Simulation summary

DFT (PBEsol) run on orthorhombic Al8Cu5CoNi2 (Amm2) finished: computed energy band gap = 0.0 eV
r2SCAN meta-GGA run on orthorhombic PdPt5Ge2Si (Amm2), (010) facet, 5.7 Å thick finished: WF = 5.1 eV
r2SCAN meta-GGA run on hexagonal W3Ta2C5 (P-6m2) finished: ΔH_f = -0.2 eV/atom
HISS run on rhombohedral AlMo2C (R3m), (11-20) facet, 6.0 Å thick finished: computed energy band gap = 0.0 eV
HSE03 run on orthorhombic Ni2Si (Pmmn) finished: electronic density of states near the Fermi level (within about 0.4 eV) = 0.267 states/eV per atom
BEEF-vdW run on trigonal NbSc19Ge12 (P312) (remark: doubtful: the average over energy may be far from the value at the Fermi level itself, and can even change the other way) finished: electronic density of states near the Fermi level (within about 0.4 eV) = 0.719 states/eV per atom
SOGGA run on rhombohedral Al2PtSr (R-3m) finished: computed energy band gap = 0.0 eV
r2SCAN+rVV10 run on C15 NbCo2 (Fd-3m), Rh substituting for Co, 1 in 16 finished: electronic density of states near the Fermi level (within about 0.4 eV) = 1.407 states/eV per atom
MACE-MPA-0 (machine-learned potential) run on cubic AlCoRuHf (F-43m), (110) facet, 4.3 Å thick finished: surface energy σ = 2.0 J/m^2
SevenNet-0+D3(BJ) (machine-learned potential) run on tetragonal PdRb3F5 (P4/mbm), O_F defect (next to 4 Rb), 1 of 20 replaced finished: energy of substitution = 4.0 eV
r2SCAN meta-GGA run on monoclinic MgO8Cl2 (P2_1/c), I_Cl defect, 1 of 8 replaced finished: cell parameter a = 4.934 Å, b lattice parameter = 8.559 Å, c-axis length = 7.972 Å, mean distance between the dopant and its 4 nearest neighbours = 1.766 Å, relative variation of the volume per atom = 3.423 %
r2SCAN meta-GGA run on orthorhombic CuIr2Sr2Si3 (Amm2) finished: volume = 19 A^3/atom
BEEF-vdW run on orthorhombic In3Pd4MgBa2 (C222) finished: electronic density of states near the Fermi level (within about 0.4 eV) = 0.534 states/eV per atom
r2SCAN meta-GGA run on B20 MnSi (P213) (remark: doubtful) finished: volume = 12 A^3/atom; vs experiment: volume = 11.82 Å³/atom (diffraction)
PET-MAD-S 1.6 (machine-learned potential) run on SrBiCuS2Te (Cmcm) finished: volume = 27 A^3/atom
r2SCAN meta-GGA run on hexagonal Ir3YB2 (P6/mmm), S_B defect, 1 of 12 replaced finished: energy of substitution = 1.4 eV
EAM (force field) run on orthorhombic Pd2Co (Immm) finished: Voigt–Reuss–Hill shear modulus = 61.44 GPa, isotropic Young's modulus in the Voigt–Reuss–Hill (VRH) scheme = 167.4 GPa, ν_H = 0.362, aggregate compressional wave velocity V_P = 5.088 km s⁻¹, transverse acoustic velocity v_T in polycrystalline form = 2.365 km s⁻¹, Debye temperature from elastic wave velocities = 331.4 K
r2SCAN meta-GGA run on tetragonal Al2MgSe4 (P-42m), V_Mg (q = 0) defect, 28-atom supercell, referenced to the pure elements finished: ΔE_f = 4.1 eV
HSEsol run on orthorhombic Sb2OS2 (Cmc2_1), (110) facet, 7.4 Å thick finished: IP = 6.4 eV
PET-MAD-S 1.6 (machine-learned potential) run on hexagonal TaC (P-62m) finished: volume = 12 A^3/atom; vs experiment: TaC (Fm-3m): volume = 11.04 Å³/atom (diffraction)
DFT (PBEsol) run on Sn2S3, Cl substituting for S (2-fold site) in a sheet, 1 in 18 finished: energy of substitution = -0.7 eV
DFT (PBEsol) run on orthorhombic AlAu2Sr2 (Fdd2) finished: Debye temperature from elastic wave velocities = 165.8 K
SCAN+rVV10 run on hexagonal Al3CuCa2 (P6_3/mmc) finished: computed energy band gap = 0.0 eV
r2SCAN+D4 run on monoclinic CuSO4 (P2_1/m) (remark: not the ground state) finished: volume = 12 A^3/atom; vs experiment: CuSO4 (Pnma): volume = 11.36 Å³/atom (diffraction)